Computed values

When S substituting for P in AlP in Imm2 (under -1% of biaxial strain in the (110) plane, 1 in 16) is calculated with PBEsol+D3 (remark: doubtful: it includes the strain energy of another functional's geometry), the substitutional energy is -0.14 eV.

We ran GGA-PBEsol on intermetallic Au4Pd2InBi in P4/mmm and found that its lattice parameter along the a axis is 4.075 Å, its lattice parameter c is 4.319 Å, its theoretical density is 15.33 g/cm^3, its mean nearest-neighbour (NN) spacing is 2.846 Å, its In–neighbour distance averaged over the 12 closest atoms is 2.917 Å and its Bi–neighbour distance averaged over the 12 closest atoms is 2.963 Å.

When a substitutional titanium impurity at the niobium site (Ti_Nb) (next to 6 P) in As1 Nb1 P1 Ta1 in Pmm2 (doped with 25% titanium) is calculated with r²SCAN+rVV10 (remark: doubtful), the density of states N(E) averaged over approximately EF ± 0.4 eV is 0.281 states/eV per atom.

We ran PBE0 on a substitutional carbon impurity at the nitrogen site (C_N) (next to 2 Al and 2 Ga) in gallium aluminum nitride GaAl4N5 in Imm2 (doped with 20% carbon) and found that its calculated energy separation between the highest filled and lowest empty states is 0.000 eV.

We ran PBE+D3 on a two-dimensional crystal of Ge1 S1 Se1 in P3m1 (1 monolayer) (remark: doubtful) and found that its electron affinity (EA) is 5.85 eV.

When a two-dimensional crystal of Bi1 Ge1 Sb1 Te4 in R3m (1 monolayer) is calculated with rev-vdW-DF2 (remark: doubtful), the electron affinity (EA) is 4.45 eV.

When Ge substituting for Ga (site 5 of 6) in Ga3As2Bi in P1 (1 in 12) is calculated with PET-MAD-S 1.6 (machine-learned potential), the substitutional energy is 0.91 eV.

We ran r²SCAN on F1 K2 O3 P1 in Pnma and found that its mean atomic volume is 16.1 Å³ per atom. Experiment gives it a volume of 16.29 Å³/atom (diffraction).